Calculated properties

B4As3N (P-43m, no. 215) by PET-MAD-S 1.6 (machine-learned potential) -> volume 11.5 Å³/atom
ruthenia (P42/mnm, no. 136), -1.5% biaxial strain in the (001) plane by DFT-PBE -> volume 10.5 Å³/atom; vs experiment: unstrained RuO2 (P42/mnm): volume 10.46 Å³/atom (diffraction)
aluminium diboride (P6/mmm, no. 191) by DFT (LDA) -> volume 8.2 Å³/atom
trimagnesium diarsenide (C2/m, no. 12) by DFT-PBEsol -> volume 21.0 Å³/atom; vs experiment: Mg3As2 (Pn-3m): volume 22.70 Å³/atom (diffraction)
TaIrCo2 (P4/mmm, no. 123) by SevenNet-l3i5 (machine-learned potential) -> volume 13.3 Å³/atom
B11 ZrAg (P4/nmm, no. 129), at 12 GPa by DFT-PBEsol -> volume 17.8 Å³/atom; vs experiment: ZrAg (P4/nmm) at ambient pressure: volume 19.85 Å³/atom (diffraction)
rock-salt strontium monosulfide by DFT-PBE -> volume 27.9 Å³/atom; vs experiment: volume 27.26 Å³/atom (diffraction)
NaAlSi (P4/nmm, no. 129), at 4 GPa by DFT (LDA) -> volume 18.4 Å³/atom; vs experiment: NaAlSi (P4/nmm) at ambient pressure: volume 21.03 Å³/atom (diffraction)